First-principles data

formula  symmetry  system  measured  method  volume [Å³ per atom]
Re2AuGa  P4/mmm  -  -  revPBE  15.4
cubic Cs$_{2}$AgYCl$_{6}$ (cesium silver yttrium chloride)  No. 225  (001) biaxial strain, ε = +2%  -  SevenNet-l3i5 (machine-learned potential)  32.6
monoclinic Sn$_{2}$S$_{3}$Te  No. 5  P = 1 GPa  -  PBEsol  27.9
orthorhombic VNbO$_{4}$ (vanadium niobium oxide)  No. 65  -  -  PBEsol  10.8
hexagonal TaNbN$_{2}$ (tantalum niobium nitride)  No. 174  uniaxial strain ε = -1.5% along [0001]  -  PBE  11.4
monoclinic W$_{3}$Ge$_{2}$Si$_{4}$  No. 8  (100) biaxial strain, ε = +1.5%  -  LDA  14.0
trigonal AlYO$_{3}$ (aluminum yttrium oxide)  No. 156  -  AlYO3 (P63/mmc): volume = 12.34 Å³/atom (diffraction)  LDA  11.4
rhombohedral intermetallic AlPt  No. 166  -  -  PBE  15.1
ZrWO4  Pc  -  -  PET-OMat-S (machine-learned potential)  11.8
trigonal LaAgOSe  No. 156  -  -  SevenNet-l3i5+D3(BJ) (machine-learned potential)  23.1
rutile GeO$_{2}$  -  (001) biaxial strain, ε = -1%  unstrained GeO2 (P42/mnm): volume = 9.21 Å³/atom (diffraction)  AM05  9.6
CuAu-ordered InGaSb$_{2}$  -  -  -  PBEsol  31.5
rhombohedral MgAl$_{2}$ZrO$_{6}$ (magnesium aluminum zirconium oxide)  No. 155  -  -  MACE-MPA-0+D3(BJ) (machine-learned potential)  9.5
NiCu2Zn  P4/mmm  at 8 GPa  NiCu2Zn (P4/mmm) at ambient pressure: volume = 12.01 Å³/atom (diffraction)  PBE  11.5
tetragonal TiSiO$_{4}$  No. 113  -  -  PBE  9.3
monoclinic Mo$_{2}$SSe$_{2}$Te  No. 11  (001) biaxial strain, ε = +1.2%  -  PBE+D3(BJ)  21.0
orthorhombic HfTi$_{3}$O$_{8}$ (hafnium titanium oxide)  No. 21  -  -  SevenNet-l3i5 (machine-learned potential)  12.4
tetragonal Nb$_{4}$N$_{3}$  -  (001) biaxial strain, ε = +3%  -  PBEsol  12.2
orthorhombic LaZrNO$_{2}$  No. 24  -  -  r²SCAN  14.2
orthorhombic TiTaCo$_{2}$Si$_{2}$ (titanium tantalum cobalt silicide)  No. 31  uniaxial strain ε = +1.5% along [001]  -  PBEsol  12.9
tetragonal Ba$_{2}$CoNiSe$_{4}$ (barium cobalt nickel selenide)  No. 99  -  -  SevenNet-l3i5 (machine-learned potential)  24.7
monoclinic Sc$_{3}$Al$_{2}$N$_{5}$ (scandium aluminum nitride)  No. 12  -  -  PBE  10.4
cubic intermetallic Li$_{2}$PdIn  No. 216  -  -  PBEsol  15.7
Hg2STe  P3m1  +1% biaxial strain in the (0001) plane  -  PET-OMat-S (machine-learned potential)  32.3
tetragonal SrBaHfSnO$_{6}$  No. 123  -  -  MACE-MPA-0 (machine-learned potential)  14.4
orthorhombic Ga$_{7}$AlSb$_{8}$ (gallium aluminum antimonide)  No. 25  (001) biaxial strain, ε = -1.6%  -  PET-MAD-S 1.6 (machine-learned potential)  28.5
cubic intermetallic MnFe$_{3}$  No. 221  -  -  r2SCAN+rVV10  12.7
diamond cubic Si  -  -  volume = 20.02 Å³/atom (298 K, diffraction)  PET-MAD-S 1.6 (machine-learned potential)  20.2
hexagonal YNi$_{4}$B (yttrium nickel boride)  No. 191  (10$\bar{1}$0) biaxial strain, ε = +1.2%  -  PET-OMAD-S (machine-learned potential)  12.1
FePd2Pt  Pmmm  +1.6% uniaxial strain along [010]  -  EAM (force field)  13.9
orthorhombic AuCuO (gold copper oxide)  No. 67  -  -  PBE+U  16.0
orthorhombic V$_{2}$TaMoO$_{8}$ (vanadium tantalum molybdenum oxide)  No. 65  uniaxial strain ε = -1.5% along [100]  -  PBE  10.9